Q: What does HSE06 hybrid DFT give for Ag₃CuAl₆ (space group P3̄m1)?
A: The computed bandgap energy is 0.00 eV.

Q: What does HSE06 hybrid DFT give for LaCuIrP2 (space group I-4m2)?
A: The computed bandgap energy is 0.00 eV.

Q: What does HSE06 hybrid DFT give for Ba₂CaS₃ (space group Immm)?
A: The computed bandgap energy is 3.11 eV.

Task: estimate the PBEsol+SOC result for Th2NAsO (space group P3m1) (+1.5% biaxial strain in the (0001) plane).
Answer: computed bandgap energy 0.81 eV

Task: estimate the DFT (PBEsol) result for K2MgH3F (space group Immm) (at 4.5 GPa).
Answer: computed bandgap energy 3.62 eV

Q: What does DD-RSH-CAM give for ordered MgGeAs₁.₅P₀.₅ (space group C2)?
A: The computed bandgap energy is 1.78 eV.

Q: What does AM05 give for wurtzite ZnTe (+2.4% shear strain between [11-20] and [0001])?
A: The computed bandgap energy is 1.25 eV.
In the lab, ZnTe (P63mc) shows a band gap of 2.3 eV (nanostructure, micro-photoluminescence of single nanowires at room temperature).

Q: What does GW (G0W0@PBE) give for CsLiSe (space group P4/nmm)?
A: The computed bandgap energy is 3.88 eV.